First-principles data

rhombohedral IrSF in R3̄m, #166; r2SCAN+rVV10; net moment: 0.00 μB per atom
AgHgSiF7 in I212121; r²SCAN; density: 5.85 g/cm³; energy above competing phases: 68 meV/atom; cohesive energy: 3.76 eV/atom
monoclinic In-Al-Sn compound InAlSn in Pm, #6; r²SCAN; volume: 26.1 Å³ per atom
monoclinic WP₂Se₇ in C2, #5; r2SCAN+rVV10; energy of formation: -0.17 eV per atom
rhombohedral iron indium oxide FeInO₃ in R32, #155; r²SCAN; largest altermagnetic splitting: 0.33 eV; mean altermagnetic splitting: 0.062 eV; lead of the best altermagnetic order over the best other: 1.1 meV per magnetic atom
Er4MgMn in F-43m, (100) surface; r²SCAN; surface energy: 1.05 J/m²
manganese titanate-II; HSE; mean altermagnetic splitting in HSE06: 0.020 eV
triclinic sodium tin osmium oxide Na₂SnOsO₆ in P1̄, #2; r²SCAN; energy of formation: -1.56 eV per atom
orthorhombic cesium tin germanide Cs₄SnGe₈ in Pmn2₁, #31; r²SCAN; net moment: 0.00 μB per atom
BaZrO2 in P4mm; r²SCAN; energy of formation: -2.95 eV per atom
cubic Mg-Ni-Bi compound MgNi₂Bi in Fm3̄m, #225; r2SCAN+rVV10; volume: 15.4 Å³ per atom
rhombohedral aluminum carbide AlC in R3̄m, #166; r2SCAN+rVV10; density: 2.86 g/cm³; cohesive energy: 5.75 eV/atom; states at Fermi level: 0.057 per eV per atom
Ni3Ga2As in Pnma, (001) surface, no spin; GGA-PBEsol; work function: 4.67 eV
tetragonal Ni-Pd-Cu compound Ni₄Pd₃Cu in P4/mmm, #123; r²SCAN (remark: the magnetic order is undecided); net moment: 0.47 μB per atom
D8m pentamolybdenum trisilicide, (211) face; r²SCAN; surface energy: 2.53 J/m²
rhombohedral Nb-Mn-Ir compound NbMn₃Ir₅ in R3, #146, double counting: fixed, kelvin: 600; r2SCAN+DMFT at 600 K with a fixed double counting; magnetic ions' share of the states at the poorer edge of the gap by DMFT, taken as 0 if there is no gap or a wide band sets it: 0.00 %
orthorhombic scandium germanide Sc₂Ge₅ in Cmcm, #63; r²SCAN; net moment: 0.00 μB per atom
orthorhombic iron rhodium hydride Fe₂Rh₂H in Cmce, #64; r²SCAN; energy of formation: -0.09 eV per atom
cubic Sc-Re-Fe-Be compound ScRe₃Fe₈Be₄ in Pm3̄m, #221; r²SCAN; bulk modulus: 152 GPa
triclinic zirconium molybdenum oxide Zr₂Mo₃O₁₀ in P1̄, #2; r²SCAN; net moment: 0.00 μB per atom
cubic RbTlGe₂Te₃ in P2₁3, #198, NSP calculation; r2SCAN+rVV10; energy of formation: -0.32 eV per atom
Cu2Au2O3 in I41/amd; r2SCAN+rVV10; energy of formation: -0.45 eV per atom
orthorhombic cobalt silver carbide Co₆Ag₃C in Fmmm, #69; r²SCAN; energy of formation: 0.49 eV per atom
orthorhombic tungsten sulfide WS₄ in Ama2, #40; r2SCAN+rVV10; net moment: 0.00 μB per atom
tetragonal Ti₂MnC₂H in P4/nmm, #129, (001) face; r²SCAN; surface energy: 1.26 J/m²
trigonal Fe-Co-Sn compound Fe₂Co₃Sn in P3̄m1, #164; r²SCAN; volume: 12.7 Å³ per atom
orthorhombic ordered Ta₀.₅Nb₀.₅SiN₃ in Pbcn, #60; r²SCAN; energy of formation: -1.13 eV per atom
monoclinic Ag₂TaXeF₁₁ in Cm, #8; r2SCAN+rVV10; net moment: 0.00 μB per atom
MnCoNiAl in Pmmm; r²SCAN; largest atomic moment: 3.38 μB; magnetisation: 1.23 T; size of the spin polarisation at Fermi level: 63 %; lead of parallel spins over the best other order: 78 meV per magnetic atom [experimental value: MnCoNiAl (alloy, Pm-3m): saturation moment per atom 1.225 μB (magnetometry)]
orthorhombic magnesium selenide in Pnma, #62; HSE; theoretical least direct gap: 3.28 eV; theoretical band gap with spin-orbit coupling: 3.24 eV [experimental value: MgSe (zinc blende, F-43m): band gap 4.05 eV (300 K); MgSe (zincblende, F-43m): band gap 4.0 eV]
tetragonal nickel cobalt tin sulfide NiCoSnS₄ in P4₁22, #91; r2SCAN+rVV10; energy of formation: -0.51 eV per atom
Cu2RuO5 in P2/m; r²SCAN; largest atomic moment: 0.72 μB; magnetisation: 0.00 T; size of the spin polarisation at Fermi level: 0.00 %